crystal & space group & case & method & V/N [Å3/atom] & observed \\
\hline
Sc2SiTe & R-3m, #166 & -1% biaxial strain in the (10-10) plane & HSE06 & 22.7 & - \\
Ca3Sn2O7 & Cmmm, #65 & - & r2SCAN+rVV10 & 13.3 & - \\
LiTiPtTl & F-43m & - & MACE-MPA-0 (machine-learned potential) & 16.4 & - \\
Cs2LiWF6 & Fm-3m, #225 & - & r2SCAN & 16.0 & - \\
Ag3BiS4 & I-42m, #121 & - & HISS & 25.1 & - \\
Mg4Cd2TeSe5 & P1, #1 & +2% uniaxial strain along [001] & PBEsol & 28.0 & - \\
Au2ZnSnSeTe3 & Cm, #8 & - & HSE06 & 30.2 & - \\
Fe4Si3Ge & Im-3m & - & r2SCAN & 10.5 & - \\
CuAgSi2N2O2 & Pm, #6 & - & PBEsol & 13.0 & - \\
WNi2Al & P4/mmm, #123 & - & LDA & 12.0 & - \\
MgPt5 & Cmmm, #65 & - & HSE06 & 15.1 & - \\
Ba4P2O & Cmce, #64 & - & optB88-vdW & 32.0 & - \\
cristobalite-like germanium diselenide & I-42d, #122 & - & optB88-vdW & 27.5 & - \\
Sc3AlN & P6_3/mmc, #194 & - & r2SCAN & 17.7 & - \\
CsRbTeF6 & P3, #143 & -1% biaxial strain in the (0001) plane & r2SCAN+SOC & 18.6 & - \\
tungsten(VI) oxytetrachloride (WOCl4) & P-1, #2 & - & HSE06+D3(BJ) & 23.7 & WOCl4 (I4): volume 23.94 Å³/atom (diffraction) \\
NaYOsH6 & F-43m, #216 & at 8 GPa & PET-OMat-S (machine-learned potential) & 8.9 & - \\
Ti2AlC MAX phase & - & - & BEEF-vdW & 13.9 & - \\
Ga2Al4N5P & P3m1, #156 & +2.25% biaxial strain in the (11-20) plane & r2SCAN & 12.4 & - \\
Pb2GeSi7 & R3m & - & PBEsol & 23.6 & - \\
palladium(II) sulfate (PdSO4) & C2/c, #15 & - & PBEsol & 14.5 & - \\
Rb2YScSe4 & P2/m, #10 & - & SevenNet-0 (machine-learned potential) & 29.8 & - \\
Mg4SSe2Te & R3m & - & r2SCAN & 27.1 & - \\
TaV2Mn & Immm, #71 & - & HSE06 & 13.6 & - \\
CuInGa4S8 & P-42m, #111 & - & PBEsol & 20.8 & - \\
Zn3PCl2I & Pm, #6 & - & PBEsol & 25.4 & - \\
MgSc2In & Fm-3m, #225 & - & PBEsol & 21.7 & - \\
CaCoOS & Cmc21 & - & r2SCAN & 16.6 & - \\
NbNi4 & I4/m, #87 & - & r2SCAN-L & 12.0 & - \\
BaMgAs2 & P-6m2, #187 & - & PBEsol & 27.5 & - \\
Sc6CuP2 & P-62m, #189 & - & PET-OMat-S (machine-learned potential) & 19.2 & - \\
MgCd4S2Se3 & R3m & -1.5% uniaxial strain along [0001] & HSE06 & 26.8 & - \\